First-principles data

compound  space group  theory  average volume per atom [Å³ per atom]  experiment
As2Te2Se  R-3m  rev-vdW-DF2  27  -
YHfSn  P4/nmm  r2SCAN  26  -
La3FeO6  Cmc21  r2SCAN  16  -
Sr4Ti3O10  I4/mmm  r2SCAN  13  -
Ba(BF4)2 (barium tetrafluoroborate)  C2/m  rev-vdW-DF2  13  volume = 12.61 Å³/atom (200 K, diffraction)
ScGa7N8  Cm  r2SCAN  12  -
Sc3As2S  Immm  r2SCAN  20  -
Li3CdIn  R3m  PBEsol  18  -
SrCaYRuO6  Pc  r2SCAN  13  -
Pd5Ag2Sn  I4/mmm  r2SCAN  16  -
Ta2Se  C2/m  r2SCAN  18  Ta2Se (P4/nmm): volume = 18.67 Å³/atom (diffraction)
V6AlSn  Pm-3  r2SCAN  15  -